First-principles data

VTe2 (P-3m1) by DFT-LDA (remark: doubtful) => atomic volume 22.7 Å³/atom [experiment: VTe2 (C2/m): volume = 24.47 Å³/atom (diffraction)]